rhombohedral strontium hafnium nickel antimonide (SrHfNi2Sb2) (R3m, No. 160), +2% uniaxial strain along [1-100] | SevenNet-0 (machine-learned potential) | mean atomic volume 23.2 Å3/atom
monoclinic calcium manganese oxide (Ca2Mn3O8) (C2/m, No. 12) | PBE+U | mean atomic volume 12.0 Å3/atom [experiment: volume 11.53 Å³/atom (diffraction)]
tetragonal Fe2Co3Pt3 intermetallic (P4mm, No. 99), +1% uniaxial strain along [100] | GGA-PBEsol | mean atomic volume 12.6 Å3/atom
trigonal ZrSnS3Se (P3m1, No. 156), +1.5% biaxial strain in the (0001) plane | PET-MAD-S 1.6+D3(BJ) (machine-learned potential) | mean atomic volume 24.2 Å3/atom
orthorhombic ordered Ta0.5Nb0.5As (Imm2, No. 44), -1% biaxial strain in the (001) plane | GGA-PBEsol | mean atomic volume 17.0 Å3/atom
Ba2LaFe3O9 (P-3m1), +2% uniaxial strain along [11-20] | DFT-LDA | mean atomic volume 11.3 Å3/atom
rhombohedral GeTi3O8 (R3m, No. 160) | GFN1-xTB (tight binding) | mean atomic volume 21.0 Å3/atom
Ga2PAs (Cm), +2.4% biaxial strain in the (010) plane | GFN1-xTB (tight binding) | mean atomic volume 25.2 Å3/atom
V5P4Br4 (Cm), +2% biaxial strain in the (001) plane | DFT-LDA | mean atomic volume 17.6 Å3/atom
rhombohedral Al4BiAs2Sb (R3m, No. 160) | GGA-PBE | mean atomic volume 27.5 Å3/atom
orthorhombic thallium manganese chromium fluoride (Tl2MnCrF7) (Imma, No. 74) | PBE+U | mean atomic volume 16.7 Å3/atom
BaAl2Si2 (Pnma), -1.5% biaxial strain in the (001) plane | PET-OMAD-S (machine-learned potential) | mean atomic volume 22.4 Å3/atom [experiment: unstrained BaAl2Si2 (Pnma): volume 23.12 Å³/atom (10 K, diffraction)]
wurtzite AlP (P63mc) | WC | mean atomic volume 20.5 Å3/atom
orthorhombic tantalum niobium carbide (Ta2NbC3) (Immm, No. 71) | PET-OMAD-S (machine-learned potential) | mean atomic volume 11.0 Å3/atom
orthorhombic magnesium nickel fluoride (MgNiF4) (Cmmm, No. 65) | GGA-PBE | mean atomic volume 11.4 Å3/atom
Pb3Si5 (Pmm2), +0.5% uniaxial strain along [100] | GGA-PBEsol | mean atomic volume 26.6 Å3/atom
trigonal Cd4Hg2SeTe5 (P3m1, No. 156) | Stillinger-Weber (force field) | mean atomic volume 32.8 Å3/atom
tetragonal ordered Hf0.5Zr0.5N (P4/mmm, No. 123) | GGA-PBE | mean atomic volume 11.9 Å3/atom
hexagonal ordered Sn0.5Si0.5O2 (P63mc, No. 186) | SevenNet-l3i5 (machine-learned potential) | mean atomic volume 22.8 Å3/atom
TiCr3Al2C2 (P3m1), +1.2% uniaxial strain along [11-20] | PET-OMAD-S (machine-learned potential) | mean atomic volume 11.5 Å3/atom
hexagonal CaZn5 intermetallic (P6/mmm, No. 191) | DFT-LDA | mean atomic volume 15.4 Å3/atom
tetragonal AgCuIn4 intermetallic (I422, No. 97), +2% uniaxial strain along [001] | r2SCAN+D3(BJ) | mean atomic volume 20.6 Å3/atom
cubic Tl3PBr6 (Fm-3m, No. 225), at 1 GPa | DFT-LDA | mean atomic volume 30.8 Å3/atom
CuPt-ordered InP0.5As0.5 (R3m, No. 160) | DFT-LDA | mean atomic volume 26.2 Å3/atom
2H-AlN | AM05 | mean atomic volume 10.5 Å3/atom [experiment: volume 10.43 Å³/atom (diffraction)]
tetragonal Sc2AsPO8 (I-4m2, No. 119) | GGA-PBE | mean atomic volume 11.5 Å3/atom
monoclinic tin zinc oxide (SnZnO2) (C2/m, No. 12) | GGA-PBEsol | mean atomic volume 12.9 Å3/atom
hexagonal tantalum nitride (TaN) (P63mc, No. 186) | r²SCAN | mean atomic volume 13.0 Å3/atom [experiment: TaN (P6/mmm): volume 11.31 Å³/atom (diffraction)]
cubic Fe5Mn3 intermetallic (Im-3m, No. 229) | MACE-MPA-0 (machine-learned potential) | mean atomic volume 11.2 Å3/atom
hexagonal TaNbCo3Ga intermetallic (P-6m2, No. 187), -1.6% uniaxial strain along [0001] | GGA-PBE | mean atomic volume 13.2 Å3/atom
SiC (P-6m2) | PET-MAD-S 1.6 (machine-learned potential) | mean atomic volume 8.7 Å3/atom [experiment: SiC (R3m): volume 10.33 Å³/atom (diffraction)]
orthorhombic TiVGe2Si2 (F222, No. 22) | GGA-PBEsol | mean atomic volume 14.0 Å3/atom